Computed values

DFT (PBE) gives Cr at the vanadium position in rutile VO2 (P42/mnm, No. 136) (x_Cr = 12.5%) a D(E) averaged from about 0.4 eV below to about 0.4 eV above EF of 0.615 states/eV per atom, a spin polarisation in the vicinity of the Fermi level of 60.64 %, a M_tot per cell of 5.822 μB and a highest spin magnetic moment among all atomic sites of 0.784 μB. r2SCAN meta-GGA predicts that a neutral vacant C site in ThAl4C4 (I4/m, No. 87) (27-atom supercell) has a D(E) averaged from about 0.4 eV below to about 0.4 eV above EF of 0.138 states/eV per atom. optB88-vdW gives Ag at the In position in L12 Pt3In (Pm-3m, No. 221) (1 out of 8) a D(E) averaged from about 0.4 eV below to about 0.4 eV above EF of 0.722 states/eV per atom. DFT (PBE) predicts that WNb3S7Se (P3m1) (remark: doubtful) has a D(E) averaged from about 0.4 eV below to about 0.4 eV above EF of 0.531 states/eV per atom. DFT (PBEsol) gives K at the Cs position in CsFe2SiAs (I4mm, No. 107) (1 out of 5) a D(E) averaged from about 0.4 eV below to about 0.4 eV above EF of 0.796 states/eV per atom, a spin polarisation in the vicinity of the Fermi level of -61.26 %, a M_tot per cell of 11.51 μB and a highest spin magnetic moment among all atomic sites of 1.387 μB. rev-vdW-DF2 gives Ta at the W position (site 3 of 4) in W4S3Te5 (Pm, No. 6) (x_Ta = 25%) a D(E) averaged from about 0.4 eV below to about 0.4 eV above EF of 0.366 states/eV per atom. r2SCAN meta-GGA predicts that PtSeTe (P3m1) (remark: doubtful) has a D(E) averaged from about 0.4 eV below to about 0.4 eV above EF of 0.289 states/eV per atom. rVV10 predicts that I at the Te position (site 3 of 5) in Ge2InSbTe5 (P3m1, No. 156) (1 out of 20) has a D(E) averaged from about 0.4 eV below to about 0.4 eV above EF of 0.357 states/eV per atom. r2SCAN meta-GGA predicts that As at the Se position (next to 3 W) in NbWSe4 (P-6m2, No. 187) (1 out of 16) has a D(E) averaged from about 0.4 eV below to about 0.4 eV above EF of 0.508 states/eV per atom. r2SCAN+SOC predicts that HfTiCSi (Pm, No. 6) has a D(E) averaged from about 0.4 eV below to about 0.4 eV above EF of 0.380 states/eV per atom. r2SCAN meta-GGA gives P substituting for Ge (site 1 of 5) in Sn2Ge5Si (P3m1) (5% P) (remark: doubtful) a D(E) averaged from about 0.4 eV below to about 0.4 eV above EF of 0.148 states/eV per atom. DFT (PBE) gives a neutral vacant La site (8-fold site) in La5Sb3 (P63/mcm, No. 193) (32-atom supercell) a D(E) averaged from about 0.4 eV below to about 0.4 eV above EF of 1.062 states/eV per atom. DFT (PBEsol) predicts that Fe at the Cu position (next to 8 Al, 5 Cu and 1 Ir) in IrCu5Al6 (Pmmm, No. 47) (1 out of 10) has a D(E) averaged from about 0.4 eV below to about 0.4 eV above EF of 0.298 states/eV per atom, a spin polarisation in the vicinity of the Fermi level of -3.30 %, a M_tot per cell of 0.304 μB and a highest spin magnetic moment among all atomic sites of 0.299 μB. DFT-LDA predicts that Ni2AuIn3 (Cmmm, No. 65) (remark: doubtful: the average over energy may be far from the value at the Fermi level itself, and can even change the other way) has a D(E) averaged from about 0.4 eV below to about 0.4 eV above EF of 0.484 states/eV per atom. RPBE predicts that neutral Ga on the Y site in YGa2 (P6/mmm, No. 191) (24-atom supercell) has a D(E) averaged from about 0.4 eV below to about 0.4 eV above EF of 0.444 states/eV per atom. DFT (PBE) predicts that Ta at the Nb position in NbSiC2 (P63mc, No. 186) (1 out of 8) has a D(E) averaged from about 0.4 eV below to about 0.4 eV above EF of 0.398 states/eV per atom. r2SCAN meta-GGA gives Ge at the Si position (site 1 of 2) in PtPdSi2 (P21/m, No. 11) (12.5% Ge-doped, at a (010) biaxial strain of -3% (ordered structure's axes)) a D(E) averaged from about 0.4 eV below to about 0.4 eV above EF of 0.220 states/eV per atom. rSCAN gives Ti3NbC2 (Imm2) a D(E) averaged from about 0.4 eV below to about 0.4 eV above EF of 0.564 states/eV per atom. r2SCAN+rVV10 predicts that In at the Hf position in HfTe2 (P-3m1, No. 164) (1 out of 9) has a D(E) averaged from about 0.4 eV below to about 0.4 eV above EF of 0.250 states/eV per atom. GFN1-xTB (tight binding) predicts that the neutral H interstitial in TiPtSSe3 (P3m1, No. 156) (24-atom supercell) (remark: doubtful: it relaxed to a cell whose proportions differ from the given one's by over 8%) has a D(E) averaged from about 0.4 eV below to about 0.4 eV above EF of 0.866 states/eV per atom. vdW-DF predicts that Al at the Ge position (site 6 of 7) in Ge7C (Cm, No. 8) (x_Al = 14.3%) (remark: doubtful) has a D(E) averaged from about 0.4 eV below to about 0.4 eV above EF of 0.200 states/eV per atom. rVV10 gives Pt at the Au position in Mg5Au (R32, No. 155) (1 out of 4) (remark: doubtful) a D(E) averaged from about 0.4 eV below to about 0.4 eV above EF of 0.347 states/eV per atom. SCAN gives PdCrO2 delafossite (remark: not the ground state) a D(E) averaged from about 0.4 eV below to about 0.4 eV above EF of 0.167 states/eV per atom, a spin polarisation in the vicinity of the Fermi level of -8.26 % and a highest spin magnetic moment among all atomic sites of 2.834 μB. When PdCrO2 (R-3m) is measured, the ordered moment is 2.2 μB (delafossite, single crystal, for Cr, 2 K, single-crystal neutron diffraction). DFT (PBE) gives PbTa3C2Ge2 (Cmm2) (remark: doubtful: the average over energy may be far from the value at the Fermi level itself, and can even change the other way) a D(E) averaged from about 0.4 eV below to about 0.4 eV above EF of 0.551 states/eV per atom.